{"formula": "orthorhombic CGeSi₄", "sg": "Imm2, no. 44", "case": "(010)-oriented surface, 7.3 Å thick layer", "xc": "MS2", "remark": "doubtful: it includes the strain energy of another functional's geometry", "E_surf [J/m²]": 1.51}
{"formula": "tetragonal hafnium zirconate (HfZrO₄)", "sg": "I4₁/a, no. 88", "xc": "HSE", "calculated band gap [eV]": 5.97}
{"formula": "trigonal dititanium carbide", "sg": "R-3m, no. 166", "case": "(11-20)-oriented surface, 6.2 Å thick layer", "xc": "GGA-PBEsol", "remark": "doubtful: it includes the strain energy of another functional's geometry", "E_surf [J/m²]": 3.30}
{"formula": "hexagonal AlZr", "sg": "P-6m2, no. 187", "case": "W substitutional on Zr, 1/18 substitution", "xc": "GGA-PBE", "DOS within ~0.4 eV of E_F [states/eV per atom]": 0.976}
{"formula": "trigonal CdS₃Zn₂", "sg": "P3m1, no. 156", "xc": "r²SCAN", "cell length a [Å]": 3.910, "unit-cell edge length c [Å]": 9.702}
{"formula": "monoclinic Ge₂LuO₇Sc", "sg": "C2, no. 5", "xc": "GGA-PBEsol", "calculated band gap [eV]": 3.98}
{"formula": "hexagonal triiron nitride (Fe₃N)", "sg": "P6₃22, no. 182", "case": "O substitutional on N, 1/6 substitution", "xc": "GGA-PBE", "DOS within ~0.4 eV of E_F [states/eV per atom]": 0.872, "DOS spin polarization near E_F [%]": -41.37, "net spin magnetic moment per cell [μB]": 38.01, "largest on-site spin moment [μB]": 2.403}
{"formula": "monoclinic LaO₈Ta₂Y", "sg": "C2, no. 5", "xc": "GGA-PBE", "m_e* [m0]": 1.28}
{"formula": "PdIn", "sg": "Pm-3m", "case": "(110) surface, 13.8 Å film", "xc": "GGA-PBEsol", "DOS within ~0.2 eV of E_F [states/eV per atom]": 0.418}
{"formula": "monoclinic BiS₃Sb", "sg": "P2₁/m, no. 11", "case": "two-dimensional structure, 1 layer thick", "xc": "HSE06@PBE", "calculated band gap [eV]": 1.35}
{"formula": "MoS₂Se₂W", "case": "two-dimensional structure, in-plane strain ε_xx = ε_yy = +2.25%", "xc": "DFT-LDA", "E_vac − E_VBM [eV]": 5.72}
{"formula": "SnGe6Pb", "sg": "P3m1", "case": "Ga substituting for Ge (site 4 of 6), 1 in 24", "xc": "GGA-PBEsol", "remark": "doubtful: it includes the strain energy of another functional's geometry", "substitution energy E_sub [eV]": -0.23}
{"formula": "Co3Pt5GeSi7", "sg": "Pm", "xc": "TPSS", "remark": "doubtful: it includes the strain energy of another functional's geometry", "formation energy [eV/atom]": -0.58}
{"formula": "D019 Cd₃Mg", "experiment": "volume = 21.22 Å³/atom (diffraction)", "xc": "GGA-PBE", "atomic volume [Å³/atom]": 21.8}
{"formula": "monoclinic GeN₄Si₂", "sg": "P2₁/m, no. 11", "case": "(010)-oriented surface, 7.4 Å thick layer", "xc": "GGA-PBEsol", "E_surf [J/m²]": 2.59}
{"formula": "triclinic AlGa₆InO₁₂", "sg": "P1, no. 1", "xc": "GGA-PBEsol", "volumetric mass density [g/cc]": 5.786, "average nearest-neighbour interatomic distance [Å]": 1.862, "cell length a [Å]": 6.166, "lattice constant b [Å]": 6.325, "unit-cell edge length c [Å]": 6.635, "average distance between Al and its 4 nearest neighbours [Å]": 1.769}
{"formula": "monoclinic MoW₇", "sg": "C2/m, no. 12", "case": "neutral Mo vacancy, supercell of 32 atoms", "xc": "r²SCAN", "average outward breathing displacement of the defect's nearest neighbours [Å]": -0.017, "displacement d_max of the most displaced host atom [Å]": 0.033}
{"formula": "monoclinic Al₃InMgO₈Zn", "sg": "Cm, no. 8", "xc": "MACE-MPA-0 (machine-learned potential)", "atomic volume [Å³/atom]": 10.8}
{"formula": "TaNbN2", "sg": "P-6m2", "xc": "PET-OMat-S (machine-learned potential)", "frequency of the lowest Γ-point optical mode (negative values denote imaginary frequencies) [1/cm]": 170.3}
{"formula": "LuYO3", "sg": "P3m1", "xc": "GGA-PBE", "calculated band gap [eV]": 4.30}
{"formula": "monoclinic O₈Ti₃Zr", "sg": "Cm, no. 8", "case": "neutral Li in an interstitial position, 36-atom simulation cell, with respect to the elemental phases", "xc": "r2SCAN+rVV10", "remark": "doubtful: it includes the strain energy of another functional's geometry", "ΔE_f [eV]": -1.65}
{"formula": "rock-salt magnesium monoxide", "case": "(110)-oriented surface, 13.4 Å thick layer", "experiment": "MgO (Fm-3m): mean surface energy = 1.04 J/m² (powder, heat of solution)", "xc": "rigid-ion Morse (force field)", "E_surf [J/m²]": 2.02}
{"formula": "monoclinic Al₂GaInN₅Sc", "sg": "Cm, no. 8", "xc": "GGA-PBEsol", "volumetric mass density [g/cc]": 4.798, "average nearest-neighbour interatomic distance [Å]": 1.944, "cell length a [Å]": 17.18, "lattice constant b [Å]": 3.251, "unit-cell edge length c [Å]": 4.541, "angle between the a and c axes of the conventional cell [°]": 105.3}
{"formula": "tetragonal In₂Ni", "sg": "I4/mcm, no. 140", "xc": "GGA-PBE", "remark": "without LO-TO splitting", "top zone-centre optical mode [1/cm]": 187}